Computed values

| crystal | symmetry | method | remark | magnetic moment [Bohr magnetons per atom] | experimental value |
|---|---|---|---|---|---|
| Ba4CoRe2O12 | R-3m | r2SCAN+U | the magnetic order is undecided | 0.16 | saturation moment per atom 0.08421 μB (powder, 1.8 K, SQUID saturation magnetization) |